Simulation summary

Task: estimate the r2SCAN meta-GGA result for iron platinum [No. 166].
Answer: mean atomic volume 14.0 Å³ per atom
In experiments on FePt (P4/mmm), the volume is 13.80 Å³/atom (diffraction).

Task: estimate the HSE06 hybrid DFT result for Cd15MnO16 [No. 229].
Answer: mean atomic volume 12.9 Å³ per atom

Q: What does r2SCAN+rVV10 give for NbZnGa2 [No. 123]?
A: The mean atomic volume is 15.2 Å³ per atom.

Q: What does GGA-PBEsol give for YZr5N4 [No. 12]?
A: The mean atomic volume is 14.8 Å³ per atom.

Q: What does GGA-PBEsol give for Cu2SnSeS2 [No. 44]?
A: The mean atomic volume is 20.5 Å³ per atom.

Q: What does r2SCAN meta-GGA give for Cu2HgSnS4 [No. 121]?
A: The mean atomic volume is 21.3 Å³ per atom.

Task: estimate the r2SCAN meta-GGA result for Zr10AlSb6 [P-31m].
Answer: mean atomic volume 21.9 Å³ per atom

Task: estimate the r2SCAN meta-GGA result for PbBiVO5 [No. 12].
Answer: mean atomic volume 15.2 Å³ per atom

Q: What does r2SCAN+rVV10 give for SmIO5 [No. 15]?
A: The mean atomic volume is 14.2 Å³ per atom.

Task: estimate the r2SCAN+rVV10 result for Ge2Te3 [No. 15].
Answer: mean atomic volume 33.0 Å³ per atom

Task: estimate the HSE06+D3 result for HoSc15In16S48 [No. 1].
Answer: mean atomic volume 22.5 Å³ per atom

Task: estimate the r2SCAN meta-GGA result for Ag2CrF8 [No. 14].
Answer: mean atomic volume 15.5 Å³ per atom

Task: estimate the r2SCAN meta-GGA result for TiCu3 [No. 59].
Answer: mean atomic volume 12.7 Å³ per atom

Q: What does r2SCANh give for Zn12ZrGe5O24 [No. 1]?
A: The mean atomic volume is 13.4 Å³ per atom.

Task: estimate the r2SCAN+U result for Co36O37 [No. 156].
Answer: mean atomic volume 11.9 Å³ per atom

Q: What does r2SCAN meta-GGA give for BaAg2GeTe4 [No. 121]?
A: The mean atomic volume is 32.8 Å³ per atom.

Q: What does r2SCAN+rVV10 give for lead(IV) sulfide [No. 140]?
A: The mean atomic volume is 23.4 Å³ per atom.

Task: estimate the r2SCAN meta-GGA result for face-centered cubic thallium metal.
Answer: mean atomic volume 29.8 Å³ per atom
As measured, Tl (P63/mmc) has a volume of 28.04 Å³/atom (5 K, diffraction).

Q: What does r2SCAN meta-GGA give for SrCuGe3 [No. 107]?
A: The mean atomic volume is 19.9 Å³ per atom.

Q: What does r2SCAN0 give for NaCa7(O2)8 [No. 1]?
A: The mean atomic volume is 12.4 Å³ per atom.

Q: What does r2SCAN meta-GGA give for VMoC [P3m1]?
A: The mean atomic volume is 11.7 Å³ per atom.

Q: What does r2SCAN meta-GGA give for TiNb4C4 [No. 12]?
A: The mean atomic volume is 12.1 Å³ per atom.

Task: estimate the HSEsol result for Be8Si8Sb15N [No. 5].
Answer: mean atomic volume 22.5 Å³ per atom

Task: estimate the r2SCAN meta-GGA result for ScNi2Ga [No. 225].
Answer: mean atomic volume 13.4 Å³ per atom
In experiments on ScNi2Ga (Fm-3m), the volume is 13.67 Å³/atom (diffraction).